Simulation summary

MgCdAs2O7 [C2, No. 5]; DFT (PBEsol); ⟨d_NN⟩ (Cd site, 6-fold coordination): 2.248 Å
TiWO5 [Pmc21]; PBE+U; calculated band gap: 1.15 eV
Ga2AlP3 [P3m1, No. 156]; GFN1-xTB (tight binding) (remark: without LO-TO splitting); top zone-centre optical mode: 379 cm⁻¹
CdZnTe2 [R3m]; AM05; calculated band gap: 0.85 eV
TiSiC2 [P63mc], +3% biaxial strain in the (0001) plane, other dimensions held; DFT (PBE); electron effective mass m*: 0.44 m_e
Ni3Cu3Sn2 [Pm, No. 6], (001) biaxial strain, ε = +3%; optB88-vdW; calculated band gap: 0.00 eV
Sn4AsF4Cl [Cm, No. 8], pressure: 4.5 GPa; rev-vdW-DF2; unit-cell edge length a: 8.914 Å; cell length b: 7.319 Å; c-axis lattice parameter: 5.645 Å; mass per unit volume: 5.965 g cm⁻³; mean distance to the closest neighbouring atom: 2.328 Å; d_min(As–first shell): 2.716 Å
K2AgGaH6 [Fm-3m, No. 225], pressure: 6 GPa; DFT (PBEsol); calculated band gap: 0.00 eV
KAlGeO4 [P31c, No. 159]; MACE-MPA-0 (machine-learned potential); minimum optical phonon frequency ω_min at the Γ point (imaginary modes negative): -56.41 cm⁻¹
Ge2SnC3 [P3m1, No. 156]; r2SCAN meta-GGA; mass per unit volume: 6.070 g cm⁻³; mean distance to the closest neighbouring atom: 1.899 Å; unit-cell edge length a: 3.349 Å; c-axis lattice parameter: 8.447 Å; ⟨d_NN⟩ (Sn site, 4-fold coordination): 2.137 Å
ordered Hf0.25Ti0.75Si [Pmmm, No. 47], ε_biax = +1% in the (010) plane, all other strains zero; DFT (PBEsol); mean distance to the closest neighbouring atom: 2.647 Å; d_min(Hf–first shell): 2.715 Å; longest Hf–neighbour distance in the first coordination sphere: 2.900 Å
beta-Y2Si2O7 [C2/m], +1.6% biaxial strain in the (100) plane; DFT (PBE); electron effective mass m*: 0.52 m_e
TiCrC2 [R-3m, No. 166], (0001) biaxial strain, ε = +0.8%; PET-MAD-S 1.6 (machine-learned potential); V/N: 9.2 A^3/atom
zinc-blende CuBr, (001) biaxial strain, ε = +2%; DFT (PBEsol); mass per unit volume: 5.416 g cm⁻³; mean distance to the closest neighbouring atom: 2.428 Å; d_min(Br–first shell): 2.428 Å; longest Br–neighbour distance in the first coordination sphere: 2.428 Å; perpendicular strain ε_⊥ along the (001) normal: -3.162 %; vs experimental value: unstrained CuBr (sphalerite, F-43m): density 5.26 g/cm³ (shock-synthesized, metastable contracted cell)
TiVO4 [I-4m2, No. 119], pressure: 12 GPa; DFT (PBE); total magnetic moment per atom: 0.16 Bohr magnetons per atom
Sn7C [Amm2, No. 38]; PW91; calculated band gap: 0.00 eV
CaMgCl4 [C2/m, No. 12], uniaxial [010] strain of +2%; PBE+D3(BJ); longest Cl–neighbour distance in the first coordination sphere: 2.731 Å; mean lateral strain ε_lat: -0.566 %
AlLuO3 [P3m1, No. 156]; r2SCAN meta-GGA (remark: doubtful: it includes the strain energy of another functional's geometry); formation energy from the elements: -3.28 eV atom⁻¹
Ag3In4Bi [Pm, No. 6]; PET-OMat-S (machine-learned potential); minimum optical phonon frequency ω_min at the Γ point (imaginary modes negative): 28.51 cm⁻¹
ordered In0.25Al0.75Sb [Amm2, No. 38]; DFT (PBE); calculated band gap: 0.68 eV
ε-CoSi; GFN1-xTB (tight binding); polycrystalline shear modulus in the Voigt-Reuss-Hill approximation: 73.78 GPa; Young's modulus (Voigt–Reuss–Hill average): 196.6 GPa; elastic tensor component C11: 318.6 GPa; elastic tensor component C12: 133.3 GPa; elastic tensor component C44: 63.34 GPa; vs experimental value: C11 345.3 GPa (single crystal, 300 K), C12 133.2 GPa (single crystal, 6.5 K, sound velocities), C44 115.9 GPa (single crystal, 300 K)
BiAlS3 [P2_1/m, No. 11]; PET-OMat-S (machine-learned potential); V/N: 24.0 A^3/atom
BeHfP2 [R3m, No. 160], pressure: 1 GPa; DFT (PBE); unit-cell edge length a: 3.787 Å; c-axis lattice parameter: 18.99 Å; mass per unit volume: 5.271 g cm⁻³; mean distance to the closest neighbouring atom: 2.301 Å; ⟨d_NN⟩ (Be site, 4-fold coordination): 2.242 Å
CaSrSn2O6 [P4/mmm, No. 123]; DFT (PBE); electron effective mass m*: 0.19 m_e
geikielite (MgTiO3) [R-3]; r2SCAN meta-GGA (remark: doubtful); electron effective mass m*: 3.68 m_e
LaCu2Si2 [I4/mmm]; WC; DOS within ~0.2 eV of E_F: 0.282 states/eV per atom
Li6CdCl8 [Fm-3m, No. 225]; MACE-MPA-0 (machine-learned potential); compression modulus: 32 GPa
cubic ZrO2; MS2; formation energy from the elements: -3.61 eV atom⁻¹; vs experimental value: ZrO2 (phase not stated): formation enthalpy -1086 kJ/mol (298 K)
CdSn4S5 [I4/mmm, No. 139], (001) biaxial strain, ε = +0.75%; DFT (PBEsol); unit-cell edge length a: 4.066 Å; c-axis lattice parameter: 28.28 Å; mass per unit volume: 5.309 g cm⁻³; mean distance to the closest neighbouring atom: 2.687 Å; d_min(Cd–first shell): 2.613 Å; longest Cd–neighbour distance in the first coordination sphere: 2.875 Å
InGaAs2 [P3m1]; HSE06 hybrid DFT; calculated band gap: 0.44 eV; vs experimental value: Ga0.5In0.5As (alloy, F-43m): band gap 0.72 eV (polycrystal, 300 K, direct, n = 5e16 to 2.5e18 cm-3, photoconductivity)
NaGdSSe [R3m, No. 160], (0001) biaxial strain, ε = +3%; DFT (PBE); calculated band gap: 1.49 eV
L10 NiFe [P4/mmm, No. 123]; DFT-LDA (remark: without LO-TO splitting); top zone-centre optical mode: 311 cm⁻¹